{"compound": "monoclinic KO₃Cl", "space_group": "No. 11", "method": "LAK", "computed direct gap E_g,dir [eV]": 6.024, "expt.": "band gap 8.0 eV (reflection and photoemission yield spectra)"}
{"compound": "Ti4Si3Ge", "space_group": "P2/m", "method": "DFT (PBEsol)", "electronic density of states near the Fermi level (within about 0.2 eV) [states/eV per atom]": 0.516}
{"compound": "In₂PAs", "space_group": "No. 115", "system": "+0.75% biaxial strain in the (001) plane", "method": "DFT-LDA", "strain-induced change in total energy [meV atom⁻¹]": 0.704, "average in-plane stress (tensile positive) [GPa]": 0.573}
{"compound": "PtPb₂", "space_group": "No. 157", "method": "DFT-LDA", "electronic density of states near the Fermi level (within about 0.4 eV) [states/eV per atom]": 0.525}